First-principles data

ordered AlTe0.75Se0.25At (P1) / HSE06+D3 / computed bandgap 2.04 eV
Ba2SrAg (P4mm), on the lattice of Ba2SrZn / PBEsol+D3(BJ)+SOC / computed bandgap 0.00 eV
Sc2GaAlN4 (P3m1) / hybrid DFT (HSE06) / computed bandgap 3.94 eV
Sc3AlO6 (P-3m1) / revM11 / computed bandgap 10.34 eV
La6IrO12 (R-3) / r2SCANh / computed bandgap 2.03 eV
orthorhombic zinc monoarsenide, at 4 GPa / DFT (r2SCAN) / computed bandgap 0.78 eV; vs measured: ZnAs (Pbca) at ambient pressure: band gap 0.9 eV (diffuse reflectance)
LiZrIrSi (F-43m) / DFT (r2SCAN) / computed bandgap 1.71 eV
InAl7As5P3 (R3m) / PBE0+SOC / computed bandgap 1.88 eV
Hf4SnPbAs6 (I-42m), +1.6% biaxial strain in the (100) plane, other dimensions held / DFT (r2SCAN) / computed bandgap 0.00 eV
CaRh3InGe (P-6m2) / hybrid DFT (HSE06) / computed bandgap 0.00 eV
YZn2Ge (P4/mmm), +0.8% biaxial strain in the (001) plane / MN12-SX / computed bandgap 0.00 eV
SbAs3N4O4 (P1) / hybrid DFT (HSE06) / computed bandgap 3.61 eV
ZrInSi2 (P4/mmm), on the lattice of ZrInAl2 / DFT (r2SCAN) / computed bandgap 0.00 eV
ordered Ga0.8Al0.2P0.2As0.8 (R3m) / DFT (r2SCAN) / computed bandgap 1.21 eV
wurtzite-stannite MnCu2SiS4 / DFT-PBEsol / computed bandgap 0.50 eV
Nb2Ta (C2/m) / optB88-vdW / computed bandgap 0.00 eV
Na2Li2BaP2 (R-3m) / M05-2X / computed bandgap 3.51 eV
ordered Mn3In0.5Ga0.5C (Fm-3m), +1% uniaxial strain along [001] / PBEsol+DMFT / computed bandgap 0.00 eV
Zn2AsBr (P-4m2) / hybrid DFT (HSE06) / computed bandgap 2.08 eV
V2CP2 (C2/m) / r2SCAN+D3(BJ) / computed bandgap 0.00 eV
ScBiO3 (R-3) / DFT (r2SCAN) / computed bandgap 2.78 eV
Ti4Mo4C3N (I4mm) / HISS / computed bandgap 0.00 eV
Ir2NiCuAl4 (Cmmm) / PBEsol+DMFT / computed bandgap 0.00 eV
InSbO4 (indium antimonate) (I4_1/amd) / MS2 / computed bandgap 1.12 eV